First-principles data

[HSE06] PdICl in P21/c: calculated bandgap energy = 1.9 eV
[HSEsol] cesium silver chloride Cs2AgCl4 in Cmmm, no. 65: calculated bandgap energy = 0.4 eV
[r2SCAN] intermetallic LuPb2 in Immm, no. 71: calculated bandgap energy = 0.0 eV
[HSE06] AuScO2 in R-3m: calculated bandgap energy = 3.0 eV
[HSE06] lanthanum molybdenum oxide La2MoO6 in I-42m, no. 121: calculated bandgap energy = 5.0 eV; vs experiment: band gap = 3.65 eV (powder, absorption edge from reflection spectrum)
[DD-r2SCANH with spin-orbit coupling] hafnium zirconium oxide HfZr2O6 in C2/c, no. 15: calculated bandgap energy = 6.6 eV
[HSE06] BaHfB2O6 in R-3, no. 148: calculated bandgap energy = 6.6 eV
[r2SCAN] CsH3F4 in R3c, no. 161: calculated bandgap energy = 8.2 eV
[HSE06] Na3BO3 (sodium orthoborate) in Cmc21, no. 36: calculated bandgap energy = 4.9 eV
[HSE06] Ir3Sb2Te4 in P21/c, no. 14: calculated bandgap energy = 0.0 eV
[r2SCAN+D4] (PH4)(H2PO2) in Cmme: calculated bandgap energy = 4.5 eV
[PBEsol] copper zinc gallium sulfide CuZnGa4S8 in P1, no. 1: calculated bandgap energy = 0.0 eV
[r2SCAN+rVV10] rubidium platinum selenide Rb2PtSe2 in Immm, no. 71: calculated bandgap energy = 1.3 eV
[an optimally tuned hybrid with spin-orbit coupling] K2MoO4 (potassium molybdate) in Fd-3m, no. 227: calculated bandgap energy = 7.7 eV
[HSE06] M-type LuTaO4 in C2/c: calculated bandgap energy = 5.7 eV
[an optimally tuned hybrid with spin-orbit coupling] orpiment (As2S3) in P21/c: calculated bandgap energy = 2.9 eV; vs experiment: band gap = 2.5 eV (monoclinic)
[HSE06] MgSbAsO6 in P312, no. 149: calculated bandgap energy = 4.6 eV
[r2SCAN] rubidium cadmium rhodium oxide RbCd3RhO5 in P2/m, no. 10: calculated bandgap energy = 0.2 eV
[HSE06] ordered ZnSe0.5S0.5 in P-4m2, no. 115: calculated bandgap energy = 2.8 eV
[r2SCAN] Nb3Co2Ga in Fd-3m: calculated bandgap energy = 0.0 eV
[r2SCAN+U] Ni3TeO6 in P1: calculated bandgap energy = 2.2 eV; vs experiment: Ni3TeO6 (R3): band gap = 2.6 eV (single crystal, optical transmittance)
[r2SCAN] Na2IrO4 in P-1: calculated bandgap energy = 0.9 eV
[HSE06] RbLaO4 in I-42d, no. 122: calculated bandgap energy = 5.3 eV
[HSE06] cubic perovskite cesium germanium bromide: calculated bandgap energy = 0.9 eV
[r2SCAN] barium zinc tin antimonide BaZn2SnSb in P4/nmm, no. 129: calculated bandgap energy = 0.0 eV
[HSE06] Cs3LiPb4 in R3m: calculated bandgap energy = 1.2 eV
[HSE06] KNaSiF6 in P4/nmm: calculated bandgap energy = 9.5 eV
[DD-r2SCANH with spin-orbit coupling] sodium lithium gold sulfide Na2Li3AuS3 in Aem2, no. 39: calculated bandgap energy = 3.8 eV
[r2SCAN] Pb(OH)3 in P1: calculated bandgap energy = 2.2 eV
[PBE] chromium nickel arsenide CrNiAs in P-62m, no. 189, no spin: calculated bandgap energy = 0.0 eV
[HSE06] RbOH (rubidium hydroxide) in Cmc21, no. 36: calculated bandgap energy = 5.2 eV
[r2SCAN] scandium zirconium silicide ScZrSi2 in Pmmn, no. 59: calculated bandgap energy = 0.0 eV